{"formula": "Ti", "sg": "Fddd, no. 70", "xc": "TM", "average volume per atom [Å3/atom]": 17.1, "experiment": "Ti (P63/mmc): volume = 17.66 Å³/atom (diffraction)"}